DFT results

Q: What does PBEsol give for TiMoAuAl5 (Pmm2)?
A: The volume is 15 Å³/atom.

Task: estimate the HSE06+D3 result for ZrP2O6H2 (P-3m1) (+1.6% (0001) biaxial strain).
Answer: volume 13 Å³/atom
Experimentally, unstrained ZrP2O6H2 (P-3m1) has a volume of 12.89 Å³/atom (diffraction).

Task: estimate the PBEsol result for FeCo3Ni4 (Immm).
Answer: volume 10 Å³/atom

Task: estimate the MS2 result for L12 Ni3Si.
Answer: volume 10 Å³/atom

Task: estimate the r²SCAN result for Ti8GaN4 (I4/m).
Answer: volume 12 Å³/atom

Q: What does r2SCAN+rVV10 give for Cs2Sc2As2O (I4/mmm)?
A: The volume is 26 Å³/atom.

Task: estimate the r²SCAN result for MoMnIrGe (F-43m) (under uniaxial strain of -2% in the [001] direction) (remark: doubtful).
Answer: volume 14 Å³/atom

Q: What does r2SCAN+D3(BJ) give for CsZnP (P-6m2) (under uniaxial strain of -1.6% in the [1-100] direction)?
A: The volume is 27 Å³/atom.

Task: estimate the r2SCAN+SOC result for Cu3Ag (I4/mmm).
Answer: volume 13 Å³/atom

Task: estimate the PET-OMat-S (machine-learned potential) result for In4BP2Sb3 (C2).
Answer: volume 24 Å³/atom

Task: estimate the PET-OMat-S (machine-learned potential) result for NiTiO3 (R32) (R32-ordered, unlike-pair fraction 88%) (remark: not the ground state).
Answer: volume 10 Å³/atom
When NiTiO3 (R-3) is measured, the volume is 10.08 Å³/atom (diffraction).

Q: What does M06-SX give for B1 YSe (under uniaxial strain of -0.8% in the [001] direction)?
A: The volume is 24 Å³/atom.
When unstrained YSe (Fm-3m) is measured, the volume is 23.19 Å³/atom (diffraction).